| Formula | Symmetry | Case | lab value | Functional | Result |
|---|---|---|---|---|---|
| Hg4SSeTe6Zn4 | No. 1 | +2.4% (001) biaxial strain | - | DFT-HSE06 | calculated bandgap 0.5 eV |
| α-titanium | - | under +4.5% shear between [0001] and [11-20] | - | DFT-PBEsol | mean magnitude of the group velocity on the Fermi surface 2.597 10⁵ m/s; strain energy per atom 4.537 meV/atom; tangential stress 1.849 GPa |
| PtSn4-type IrSn4 | - | under uniaxial strain of +1% in the [001] direction | unstrained IrSn4 (I41/acd): volume = 22.66 Å³/atom (diffraction) | DFT-r2SCAN | V/N 23 Å3/atom |
| Ge3SiTi2V6 | No. 5 | - | - | DFT-PBEsol | V/N 14 Å3/atom |